Calculated properties

Task: estimate the HSE06 result for BaCl2 (space group Pnma, #62) (-0.75% biaxial strain in the (100) plane).
Answer: theoretical smallest direct gap 6.222 eV

Task: estimate the rev-vdW-DF2 result for ordered Si0.5Sn0.5 (space group P63mc, #186).
Answer: theoretical smallest direct gap 0.194 eV

Task: estimate the HSE06@PBE result for cubic BaZrO3 (space group Pm-3m) (on the lattice of SrZrO3).
Answer: theoretical smallest direct gap 5.341 eV
Experimentally, unstrained BaZrO3 (cubic perovskite, Pm-3m) has a smallest direct gap of 4.89 eV (UV-visible transmittance).

Q: What does PBEsol0 give for In4AlN5 (space group R3m)?
A: The theoretical smallest direct gap is 1.507 eV.

Q: What does LDA give for YScSi2O7 (space group C2, #5) (+1.5% biaxial strain in the (001) plane)?
A: The theoretical smallest direct gap is 4.517 eV.

Task: estimate the PBE result for Sr2SnTiO6 (space group P4/mmm, #123).
Answer: theoretical smallest direct gap 2.250 eV

Task: estimate the PBEsol result for Mg3HgSTe3 (space group P3m1).
Answer: theoretical smallest direct gap 0.594 eV

Q: What does HSE06 give for cubic perovskite CaSnO3?
A: The theoretical smallest direct gap is 4.003 eV.

Q: What does LDA (VWN) give for ordered WS1.5Se0.5 (space group Cm, #8)?
A: The theoretical smallest direct gap is 1.470 eV.

Task: estimate the HSE06@PBE result for Ga3AlO6 (space group Cm) (+2.4% uniaxial strain along [100]).
Answer: theoretical smallest direct gap 4.426 eV
As measured, Al0.5Ga1.5O3 (alloy, monoclinic beta, C2/m) has a band gap of 5.15 eV (film, XPS energy loss onset).

Q: What does LDA give for alpha-GeSe (-4.5% uniaxial strain along [001])?
A: The theoretical smallest direct gap is 0.382 eV.
Measurements on unstrained GeSe (Pnma) find a smallest direct gap of 1.15 eV (single crystal, room-temperature absorption).

Task: estimate the r2SCAN+D3(BJ) result for GaAl2As2P (space group Cm, #8).
Answer: theoretical smallest direct gap 1.934 eV

Task: estimate the GLLB-SC result for ordered Mg0.5Zn0.5O (space group P3m1, #156).
Answer: theoretical smallest direct gap 3.961 eV
Experimentally, Mg0.5Zn0.5O (alloy, P63mc) has a band gap of 4.5 eV (film).

Q: What does GLLB-SC give for ScGaO3 (space group R32, #155) (+2% biaxial strain in the (0001) plane)?
A: The theoretical smallest direct gap is 5.759 eV.

Task: estimate the PBEsol result for 21R-SiC (+6.75% shear strain between [0001] and [1-100]).
Answer: theoretical smallest direct gap 2.585 eV
When unstrained SiC (cubic, F-43m) is measured, the smallest direct gap is 6.0 eV (300 K).

Q: What does GLLB-SC give for ordered AlAs0.25Sb0.75 (space group Cm, #8) (-1.5% biaxial strain in the (010) plane)?
A: The theoretical smallest direct gap is 1.611 eV.